Co3Fe3Li4O16Sb2 in P1, triclinic / r2SCAN+U+rVV10 / shear modulus 74 GPa / Young's modulus 191 GPa
Pd2SbTe in P-6m2, hexagonal / r2SCAN+rVV10 / shear modulus 29 GPa / Young's modulus 81 GPa
Ru4U2Y3 in C2/m, monoclinic / r²SCAN / shear modulus 47 GPa / Young's modulus 123 GPa
BaBiSb in P21/m / r²SCAN / shear modulus 16 GPa / Young's modulus 41 GPa
Fe6IrSi in P4/mmm / r²SCAN / shear modulus 58 GPa / Young's modulus 156 GPa
O3SnZr in R-3, rhombohedral / r2SCAN+rVV10 / shear modulus 24 GPa / Young's modulus 60 GPa
CaAl2Si2-type As2BaMg2 / r²SCAN / shear modulus 37 GPa / Young's modulus 88 GPa
CaIrSn2 in Cmcm, orthorhombic / r²SCAN / shear modulus 44 GPa / Young's modulus 112 GPa
AgAlS2 in P3m1 / r2SCAN+rVV10 / shear modulus 33 GPa / Young's modulus 89 GPa
Cd3Se2S in Cmc21 / r2SCAN+rVV10 / shear modulus 15 GPa / Young's modulus 40 GPa
Pb3Y in Pm-3m, cubic / r2SCAN+rVV10 / shear modulus 9 GPa / Young's modulus 27 GPa
Cs2Mg3P4Sn in Cm, monoclinic / r2SCAN+rVV10 / shear modulus 24 GPa / Young's modulus 60 GPa
Bi4La5Te in Immm, orthorhombic / r2SCAN+rVV10 / shear modulus 31 GPa / Young's modulus 78 GPa
H3LiNi2O14P4 in Cc, monoclinic / r2SCAN+U / shear modulus 41 GPa / Young's modulus 101 GPa
AlN3SiSr in Cc, monoclinic / r²SCAN / shear modulus 102 GPa / Young's modulus 255 GPa
AgN2P in I-42d, tetragonal / r2SCAN+rVV10 / shear modulus 88 GPa / Young's modulus 231 GPa
As3Ti4 in I-43d, cubic / r2SCAN+rVV10 / shear modulus 80 GPa / Young's modulus 203 GPa
GeNi6Sb in P-6m2, hexagonal / r²SCAN / shear modulus 71 GPa / Young's modulus 191 GPa
Au13Cu3 in Amm2, orthorhombic / r²SCAN / shear modulus 24 GPa / Young's modulus 69 GPa
Ag2MnS4Si in I-4, tetragonal / r²SCAN / shear modulus 16 GPa / Young's modulus 44 GPa
N4Ta2Zr in C2/m, monoclinic / r²SCAN / shear modulus 142 GPa / Young's modulus 356 GPa
rock salt barium oxide / r2SCAN+rVV10 / shear modulus 38 GPa / Young's modulus 99 GPa; vs expt.: shear modulus 35.4 GPa
delafossite copper aluminum oxide in R-3m, rhombohedral / r2SCAN+U / shear modulus 83 GPa / Young's modulus 217 GPa
Cd2Sn2AsP3 in C2 / r²SCAN / shear modulus 30 GPa / Young's modulus 78 GPa